Mo3InSe3 (P63/m): theory against experiment

Lattice constant a: calculated: DFT-LDA 8.629 Å; GGA-PBE 9.08 Å; r²SCAN 9.055 Å; GGA-PBEsol 8.745 Å | lab: 8.835 Å (Tl2Mo6Se6 type, single crystal, X-ray diffraction); 8.851 Å; 8.88 Å; 8.881 Å
Lattice constant c: calculated: r²SCAN 4.494 Å; GGA-PBEsol 4.478 Å; GGA-PBE 4.512 Å; DFT-LDA 4.455 Å | lab: 4.492 Å (Tl2Mo6Se6 type, single crystal, X-ray diffraction); 4.49 Å; 4.493 Å (hexagonal quasi-1D chain structure, X-ray diffraction)
Band gap: calculated: revPBE 0.00 eV; RPBE 0.00 eV; r²SCAN 0.00 eV; GGA-PBEsol 0.00 eV; HSE 0.00 eV; r2SCAN+rVV10 0.00 eV; TPSS 0.00 eV; GGA-PBE 0.00 eV; WC 0.00 eV; HSE03 0.00 eV; DFT-LDA 0.00 eV; LAK 0.00 eV | lab: 0 eV (a metal, no gap)